First-principles data

As measured, unstrained PbTiO3 (P4mm) has a volume of 12.63 Å³/atom (diffraction). tetragonal PbTiO3 ((001) biaxial strain, ε = -3%) was studied in DFT-PBE, where its mean atomic volume equals 13.9 A^3/atom.